First-principles data

monoclinic ZnInSiN$_3$ (Cc, no. 9); PBEsol; V/N: 12 Å^3/atom
monoclinic C$_{24}$H$_{14}$N$_2$O$_2$S$_2$ (P2$_1$/c, no. 14); HSE06+D3; theoretical lowest direct band-gap energy E$_{dir}$: 1.643 eV [experiment: C24H14N2O2S2 (P21/c): optical gap 1.8 eV (film, UV-Vis absorption)]
BiInO3 (Pna21), +1.6% uniaxial strain along [010]; r2SCAN; longest O bond length in the first coordination shell: 2.522 angstrom; avg. transverse strain ε$_T$: -0.505 %
triclinic Mg$_2$AsP$_7$ (P1, no. 1), -1% uniaxial strain along [001]; r2SCAN; theoretical lowest direct band-gap energy E$_{dir}$: 0.797 eV
Zn2HfSiO6 (R3); r2SCAN (remark: doubtful: two programs disagree under PBEsol); compression modulus: 230 GPa
monoclinic Cr$_3$Te$_2$Se$_2$ (C2/m, no. 12); r2SCAN; V/N: 23 Å^3/atom
monoclinic intermetallic NiPd$_3$Au$_3$Al (C2/c, no. 15); PBEsol (remark: doubtful); N(E) within ~0.4 eV of E$_F$: 0.538 states/eV per atom
La2NBi (P4/nmm); optPBE-vdW; ΔE$_f$: -1.4 eV atom⁻¹